Task: estimate the PBEsol result for Mg₂BeSe₃ (Cc) (same cell size and shape as Mg₂BeS₃) (remark: without LO-TO splitting).
Answer: top zone-centre optical mode 594 cm-1

Q: What does PBEsol give for ScBa₂TaO₆ (Amm2) (remark: doubtful)?
A: The effective mass of electrons is 0.48 mₑ.

Q: What does r2SCAN give for MgTiGa₂ (P4/mmm) (under uniaxial strain of -0.8% in the [001] direction)?
A: The average transverse strain is 0.208 %.

Task: estimate the AM05 result for In₅P₂As₃ (Cm) (at a pressure of 6 GPa).
Answer: calculated bandgap energy 0.4 eV
Experimentally, In5P2As3 (alloy, F-43m) has a band gap of 0.79 eV (film, 77 K, photoluminescence).

Q: What does r2SCAN give for Cr₂S₃Se (P3m1) (at a pressure of 2 GPa)?
A: The calculated minimum vertical band gap is 0.579 eV.

Task: estimate the optB86b-vdW result for hcp Cd (at a pressure of 1.5 GPa).
Answer: volume 21 A^3/atom
Experiment gives Cd (P63/mmc) at ambient pressure a volume of 21.59 Å³/atom (diffraction).

Q: What does TPSS give for Mg4P2O (I4/mmm)?
A: The effective mass of electrons is 0.32 mₑ.

Task: estimate the r2SCAN result for In₃AlAs₂Sb₂ (P3m1) (remark: without LO-TO splitting).
Answer: top zone-centre optical mode 339 cm-1

Q: What does PET-OMAD-S (machine-learned potential) give for Pt2CdCu (P4mm)?
A: The formation energy is -0.1 eV atom⁻¹.

Task: estimate the PET-OMAD-S+D3(BJ) (machine-learned potential) result for Li2InAlSe4 (I-4) (remark: without LO-TO splitting).
Answer: top zone-centre optical mode 399 cm-1

Task: estimate the BEEF-vdW result for KNbS₂ (P6₃/mmc).
Answer: formation energy -1.2 eV atom⁻¹

Q: What does HSEsol give for Ni₃Cu₂Ge (Cmmm)?
A: The minimum optical phonon frequency ω_min at the Γ point (imaginary modes negative) is 129.1 cm-1.